[r2SCAN] CaCo2B2N (I4/mmm), point defect P_N, 1 in 5: density of states within about 0.4 eV of the Fermi level = 0.477 states/eV per atom, spin polarisation near the Fermi level = -54.29 %, net spin moment of the cell = 3.426 μB, largest spin moment on one atom = 0.906 μB
[HSE06] Sc2Se3 (Fddd): lattice constant a = 7.728 Å, lattice constant b = 10.88 Å, lattice constant c = 23.06 Å, density = 4.481 g/cm³, mean distance to the nearest neighbour = 2.684 Å, shortest distance between two atoms = 2.682 Å [measured: a = 7.668, b = 10.846 Å (diffraction cell quoted from ICSD 651804, on the paper's own axes), density 4.55 g/cm³ (Sc2S3 type, orthorhombic, 298 K)]
[LDA] ScNi9Ge2 (P4/mmm), point defect Sn_Ge, 1 in 8: density of states within about 0.4 eV of the Fermi level = 0.823 states/eV per atom
[PET-MAD-S 1.6+D3(BJ) (machine-learned potential)] ordered Zn0.4Cd0.2Hg0.4Se0.4Te0.6 (P1): formation energy = -0.46 eV per atom